First-principles data

K3P11 (#60) by r2SCAN+rVV10 -> shear modulus 6 GPa, Young's modulus 15 GPa
(110) In2BiSb surface (#65) by r2SCAN+rVV10 (remark: perhaps lowered by a distortion) -> surface energy 0.31 J/m²
CuIr2O6 (#136) by r2SCAN+U+rVV10 -> density 9.75 g/cm³, energy above competing phases -22 meV/atom, states at Fermi level 0.35 per eV per atom
(112) Co8Ni3Pt5 surface (#123) by r2SCAN meta-GGA -> surface energy 2.13 J/m²
Pa2ZnC2 (#139) by r2SCAN meta-GGA -> volume 16.2 Å³ per atom
BiInO2 (P63/mmc), (10-10) surface by r2SCAN+rVV10 -> work function 3.86 eV
Sr2MgP2 (Cmc21) by HSE06 hybrid DFT -> calculated least direct gap 2.21 eV
Ti3Nb2Sb (#21) by r2SCAN meta-GGA -> volume 17.9 Å³ per atom
cubic lead zirconate (#221) by r2SCAN meta-GGA -> net magnetic moment 0.00 μB per atom
ThFe2GeC (#99) by PBEsol+DMFT at 600 K with a fixed double counting -> magnetic ions' share of the states at the poorer edge of the gap by DMFT, taken as 0 if there is no gap or a wide band sets it 0.00 %
Zn3VO5 (#12) by r2SCAN+U -> volume 10.4 Å³ per atom
monoclinic tungsten dioxide by r2SCAN+U -> volume 11.4 Å³ per atom [lab value: volume = 11.09 Å³/atom (diffraction)]
Heusler Rh2MnGe (Fm-3m) by r2SCAN+rVV10 -> net magnetic moment 1.25 μB per atom [lab value: net moment = 1.16 μB/atom]
Nb2Mo2Mn8InAlSn2 (P4/mmm), (001) surface by r2SCAN+rVV10 -> surface energy 1.67 J/m²
Hf2Ti2VMn6Si (#164) by r2SCAN meta-GGA -> shear modulus 84 GPa, Young's modulus 179 GPa
TiIr2O7 (P21/c) by r2SCAN+rVV10 -> volume 10.9 Å³ per atom
SrBiCdFeO6 (#146) by r2SCAN+U -> bulk modulus 143 GPa
V2RuAg (#123) by r2SCAN meta-GGA -> density 9.00 g/cm³, energy above competing phases 127 meV/atom, cohesive energy 4.78 eV/atom, states at Fermi level 0.59 per eV per atom
ScCuGe (F-43m), (111) surface by r2SCAN meta-GGA -> surface energy 1.73 J/m²
La4Fe5Ru (#12) by r2SCAN meta-GGA -> density 7.27 g/cm³, energy above competing phases 215 meV/atom, cohesive energy 4.44 eV/atom, states at Fermi level 0.66 per eV per atom
Y2Cu2O5 (#11) by r2SCAN+U -> largest atomic moment 0.62 μB, magnetisation 0.00 T, lead of parallel spins over the best other order -35.2 meV per magnetic atom
(10-14) Sc3HfH8 surface (#166) by r2SCAN meta-GGA -> surface energy 1.09 J/m²
YRhOsS5 (#12) by r2SCAN+rVV10 -> formation energy -0.98 eV per atom
Hf2Sb (#139) by r2SCAN meta-GGA -> formation energy -0.50 eV per atom